Computed values

Ag2HgGeSe2S2 (space group #31) by HSE → ΔHf -0.3 eV/atom
Zr3N4 (space group Pnma), no spin by r²SCAN → ΔHf -1.7 eV/atom
beta-CdP2 (space group P43212) by revTPSS → ΔHf -0.1 eV/atom
PbBe35(CN2)36 (space group I-42m) by r²SCAN → ΔHf -0.5 eV/atom
CuMg15S16 (space group #139) by r2SCANh → ΔHf -1.6 eV/atom
PuReB2 (space group #62) by r²SCAN → ΔHf -0.4 eV/atom
Ta7Mo5 (space group Cmmm) by r²SCAN → ΔHf -0.1 eV/atom
β-TaON (space group #14) by GGA-PBEsol → ΔHf -2.0 eV/atom
Gd2ZrO5 (space group #14) by HSE → ΔHf -3.6 eV/atom
full-Heusler Pd2MnSb by r²SCAN → ΔHf -0.4 eV/atom
ScAsO3 (space group R3m) by HSE → ΔHf -2.4 eV/atom
TlAgS (space group #62) by HSE → ΔHf -0.3 eV/atom [measured: formation enthalpy = -72.91 kJ/mol (298 K, EMF)]
DyNiGe2 (space group #63) by r²SCAN → ΔHf -0.8 eV/atom
Ba6Pt2Zn (space group P-31m) by r²SCAN → ΔHf -0.5 eV/atom
Ti6GaGe (space group P-6m2) by r²SCAN → ΔHf -0.4 eV/atom
CaAg4Al2 (space group #139) by r²SCAN → ΔHf -0.2 eV/atom